Computed values

DFT (LDA) run on InGa2AlAs4 [R3m] finished: min. optical phonon freq. at Γ (imag. as negative) = 41.35 cm-1
DFT-r2SCAN run on In4GeS3 [I4/mmm], +2% uniaxial strain along [100] finished: min. optical phonon freq. at Γ (imag. as negative) = 35.75 cm-1
evGW0@r2SCAN run on triclinic dilithium disulfide [P-1] finished: calculated band gap Eg = 3.85 eV
DFT-HSE06 run on rhombohedral silver aluminium diselenide [R-3m] finished: density ρ = 5.216 g/cc, ⟨dNN⟩ = 2.498 Å, a = 3.748 Å, length of lattice vector c = 22.99 Å, mean bond length between the Se site and its 4 nearest neighbours = 2.533 Å; vs observed: AgAlSe2 (chalcopyrite, I-42d): density 5.07 g/cm³ (X-ray)
r2SCAN+D3(BJ) run on trigonal TiMo3S6Te2 [P3m1], +1.5% biaxial strain in the (0001) plane finished: volume = 20.4 Å³/atom
PET-OMat-S (machine-learned potential) run on monoclinic MgHg3TeSe3 [Cm] finished: volume = 31.3 Å³/atom
DFT-PBEsol run on tetragonal W3TaSi8 [P4/mmm] finished: C33 = 528.4 GPa, C44 = 210.2 GPa, Poisson's ratio (Voigt–Reuss–Hill average) = 0.175, longitudinal acoustic velocity (polycrystalline average) = 6.932 km s⁻¹, speed of sound (shear waves, polycrystal) = 4.351 km s⁻¹, θD^el = 597.5 K
DFT-PBEsol run on tetragonal scheelite bismuth vanadium tetraoxide, +1.5% biaxial strain in the (110) plane (remark: without LO-TO splitting) finished: highest Γ-point phonon frequency = 804 cm-1; vs observed: unstrained BiVO4 (C2/c): highest zone-centre phonon 820 cm⁻¹ (powder, symmetric V-O stretching, Raman-active modes only, Raman spectroscopy)
DFT-r2SCAN run on orthorhombic magnesium orthogermanate [Imma], +1% uniaxial strain along [001] (remark: without LO-TO splitting) finished: highest Γ-point phonon frequency = 798 cm-1; vs observed: unstrained Mg2GeO4 (Fd-3m): highest zone-centre phonon 777 cm⁻¹ (powder, Raman)
DFT (LDA) run on rhombohedral Cu3AsSe3S [R3m], at 1 GPa finished: volume = 19.5 Å³/atom
r2SCAN-L run on MgNb2Ti [P4/mmm] finished: volume = 18.4 Å³/atom
DFT (LDA) run on tetragonal TiSiC2 [P-4m2], at 1.5 GPa finished: volume = 11.3 Å³/atom
DFT-PBEsol run on tetragonal Zr2TiAu [P4/mmm], +1.6% biaxial strain in the (100) plane finished: electronic DOS in a window of about ±0.2 eV centered on the Fermi energy = 0.885 states/eV per atom, E_strain = 5.473 meV/atom, mean in-plane stress (negative in compression) = 2.864 GPa
rVV10 run on monoclinic RbHI2 [C2/c] finished: formation energy per atom = -0.96 eV/atom
DFT-PBEsol run on Ta2Ni2Sn [Cmmm] finished: volume = 15.2 Å³/atom
TM run on rhombohedral TaNbMoP3 [R3] finished: electronic DOS in a window of about ±0.2 eV centered on the Fermi energy = 0.415 states/eV per atom